* monoclinic InCdAgSe3 in Cc, No. 9: TM (remark: doubtful: it includes the strain energy of another functional's geometry) heat of formation -0.37 eV per atom
* hexagonal Hf5Ge3 in P63/mcm, No. 193, at 4 GPa: PET-OMat-S (machine-learned potential) volume 18.6 Å3/atom
* L10-ordered FePt: WC (remark: not the ground state) heat of formation -0.17 eV per atom; vs experiment: formation enthalpy -0.238 eV per atom (give or take 0.02)
* cubic SnMg6O8 in Fm-3m, No. 225, +0.75% biaxial strain in the (001) plane: DFT (r2SCAN) volume 10.4 Å3/atom